DFT results

[r²SCAN+rVV10] trigonal Rb₂GeF₆ (remark: without LO-TO splitting): highest zone-center phonon frequency = 608 cm⁻¹
[r2SCAN] MgSnF6 [Fm-3m] (remark: without LO-TO splitting): highest zone-center phonon frequency = 661 cm⁻¹
[r²SCAN+rVV10] thallium mercury tin selenide Tl₂HgSnSe₄ [I4̄2m] (remark: without LO-TO splitting): highest zone-center phonon frequency = 237 cm⁻¹
[r2SCAN] cesium silver aluminum fluoride Cs₂AgAlF₆ [Fm3̄m] (remark: without LO-TO splitting): highest zone-center phonon frequency = 530 cm⁻¹
[HSE06] Rb₂TeO₃ [C2/m] (remark: without LO-TO splitting): highest zone-center phonon frequency = 793 cm⁻¹
[r2SCAN] cubic ZnZrF₆ (remark: without LO-TO splitting): highest zone-center phonon frequency = 664 cm⁻¹
[HSE06] β-K₂CO₃ (remark: without LO-TO splitting): highest zone-center phonon frequency = 1461 cm⁻¹
[r2SCAN] hieratite (K₂SiF₆) (remark: without LO-TO splitting): highest zone-center phonon frequency = 733 cm⁻¹ [experiment: highest zone-centre phonon 722 cm⁻¹ (cubic, powder, infrared and INS)]
[r2SCAN] sodium lithium cadmium selenide NaLiCdSe₂ [P3m1] (remark: without LO-TO splitting): highest zone-center phonon frequency = 335 cm⁻¹
[r²SCAN+rVV10] thallium mercury tin telluride Tl₂HgSnTe₄ [I4̄2m] (remark: without LO-TO splitting): highest zone-center phonon frequency = 186 cm⁻¹
[r²SCAN+rVV10] Sr₂SbI [R3̄m] (remark: without LO-TO splitting): highest zone-center phonon frequency = 140 cm⁻¹
[r2SCAN] double perovskite Ba₂ScSbO₆ (remark: without LO-TO splitting): highest zone-center phonon frequency = 748 cm⁻¹